DFT results

DFT (PBE) predicts that hexagonal SrPt2 (P6/mmm) has a net magnetic moment of 0.00 μB/atom. r2SCAN meta-GGA gives beta-Fe2O(PO4) (I4_1/amd) a largest atomic moment of 3.72 μB, a magnetisation of 0.00 T, a size of the spin polarisation at Fermi level of 0.0 % and a lead of parallel spins over the best other order of -84 meV per magnetic atom. When Fe2O(PO4) (Pnma) is measured, the ordered moment is 4.22 μB (for Fe, the larger of two iron sites, at 12.1 K). r2SCAN meta-GGA predicts that Zr2N (P-3m1) has a volume of 16.4 Å³/atom. r2SCAN meta-GGA predicts that C15 ZrCo2 (Fd-3m) has a net magnetic moment of 0.68 μB/atom. r2SCAN meta-GGA predicts that orthorhombic V2O5 (Fdd2) has a density of 2.16 g/cm³ and a cohesive energy of 5.79 eV/atom. Measurements on V2O5 (Pmmn) find a cohesive energy of 5.68 eV per atom (atomization enthalpy at 298 K, from measured heats, thermochemical cycle). Measurements on V2O5 (rhombic, Pmmn) find a density of 3.357 g/cm³ (291 K). r2SCAN meta-GGA predicts that Zr6Pb2Se (P-62m) has a formation energy of -0.57 eV/atom. DFT (PBEsol) predicts that orthorhombic Cr2MnB4 (Immm) has a largest atomic moment of 1.23 μB, a magnetisation of 0.26 T, a size of the spin polarisation at Fermi level of 1 % and a lead of parallel spins over the best other order of 17 meV per magnetic atom. r²SCAN+U+rVV10 predicts that rhombohedral LiMnI3 (R3c) has a density of 4.78 g/cm³ and an energy above competing phases of 39 meV/atom. r²SCAN+U predicts that orthorhombic Cs9Ni8O17 (Imm2) has a density of 4.23 g/cm³ and an energy above competing phases of 28 meV/atom. r2SCAN meta-GGA predicts that cubic LaCuO3 has a net magnetic moment of 0.00 μB/atom. r2SCAN meta-GGA predicts that LuFe2P2 (I4/mmm) has a formation energy of -0.86 eV/atom. HSE06 hybrid DFT predicts that Cs2KYBr6 (P21/c) has a computed band gap of 5.75 eV. r2SCAN meta-GGA gives tetragonal Na4CuO4 (I4/m) a density of 3.07 g/cm³ and a cohesive energy of 3.37 eV/atom. r2SCAN meta-GGA gives orthorhombic CdSO4 (Cmcm) a bulk modulus of 63 GPa. r²SCAN+U gives orthorhombic CrNbO4 (Cmcm) a largest atomic moment of 2.44 μB, a magnetisation of 0.00 T and a lead of parallel spins over the best other order of -3.2 meV per magnetic atom. r2SCAN meta-GGA gives CaCuAuGa2 (P4/nmm) a formation energy of -0.48 eV/atom. r²SCAN+U, with Eu²⁺ and U = 5 eV gives rhombohedral Eu4N2HBr (R-3m) a position of the lowest empty 4f level by r2SCAN+U of 10.5 eV and a position of the highest filled 4f level by r2SCAN+U of 0.6 eV. r²SCAN+rVV10 gives monoclinic BeGeF4 (P2_1) a volume of 13.0 Å³/atom. r2SCAN meta-GGA gives orthorhombic Fe3O4 (Pmma) a net magnetic moment of 0.58 μB/atom. Experiment gives Fe3O4 (magnetite) a saturation moment per atom of 0.586 μB (saturation moment per formula unit, 0 K). DFT (PBE) predicts that tetragonal Eu2VO3Br (P4/nmm) has a formation energy of -2.49 eV/atom. r2SCAN meta-GGA gives rhombohedral Li2RuOsO6 (R3) a net magnetic moment of 0.00 μB/atom. r²SCAN+U fit to orders, mean field gives monoclinic Ni2Mn3F10 (C2/m) (transition: Curie) a mean-field Curie temperature by the fit to orders of 108 K. DFT (PBE) gives LiCaAs (P63/mmc) a density of 3.23 g/cm³, an energy above competing phases of 27 meV/atom and a cohesive energy of 3.20 eV/atom. DFT (PBE) predicts that AgBiS2 (I41/amd) has a formation energy of -0.20 eV/atom. Measurements on AgBiS2 (phase not stated) find a formation enthalpy of -118.6 kJ/mol (298 K, EMF).